Calculated properties

Crystal & Symmetry & Case & Functional & V/N [Å^3/atom] & expt. \\
\hline
Fe3Sn & P63/mmc & -0.5% uniaxial strain along [1-100] & PET-OMat-S (machine-learned potential) & 14 & unstrained Fe3Sn (P63/mmc): volume = 13.98 Å³/atom (diffraction) \\